formula  symmetry  case  theory  result  experimental value
BaSrMgWO₆  F4̄3m, no. 216  -  Meep, on r2SCAN with the gap of HSE06  wire-grid polarizer extinction ratio at 193 nm 22.0 dB; WGP transmission T (λ = 193 nm) 29 %  -
TcCoGe4  I4/mcm  (211) surface, no spin  DFT (r2SCAN)  surface energy per unit area 0.92 J/m²  -
MgAlON  Pca2₁, no. 29  -  hybrid DFT (HSE06)  cell volume per atom 11.1 Å³/atom  -
half-Heusler TiPtSn  F-43m  -  hybrid DFT (HSE06)  calculated direct gap Eg^dir 2.21 eV; ρ 10.24 g/cm³; decomposition energy (negative if stable) -257 meV/atom  -
GaZr4N3  P63/mmc  -  DFT (r2SCAN)  ρ 7.03 g/cm³; decomposition energy (negative if stable) 33 meV/atom; E_coh per atom 6.61 eV atom⁻¹; density of states at the Fermi energy 0.24 per eV per atom  -
CaSbO₂Cl  Cmcm, no. 63  -  G0W0 from r2SCAN, with spin-orbit coupling where it matters, averaged at 300 K, over all directions  G₀W₀ mean hole effective mass mh* 1.987 mₑ  -
BaSn3O4  P-62c  -  a fit to the RPA's screening (on r2SCAN's bands)  screening wave vector 1.25 Å⁻¹  -
Ag₂HgGeS₄  I4̄, no. 82  -  hybrid DFT (HSE06)  calculated direct gap Eg^dir 1.57 eV  -
InNbO4  C2/m  -  DFT (r2SCAN)  modulus of rigidity 46 GPa; Young's modulus (Y) 127 GPa  -
NaLa₃Te₄  I4/mmm, no. 139  -  DFT (r2SCAN)  net magnetic moment μ 0.00 μ_B/atom  -
Cu2Ga2Se3S  C2  -  HISS  band gap calculated with HISS 2.04 eV; calculated smallest vertical gap relative to the band gap Eg, both from HISS 0.00 eV  CuGaS0.5Se1.5 (alloy, I-42d): band gap 1.87 eV (experimental value quoted from Samanta)
chalcopyrite MgSnP₂  -  temperature: 300, grain: 20, mass of: P, mass: 74.9  Boltzmann equation in r2SCAN+rVV10, with P's mass set to 74.9  direction-averaged κL (20 nm grains, 300 K, r²SCAN phonon BTE, one element's mass changed) 3.04 W/m-K  -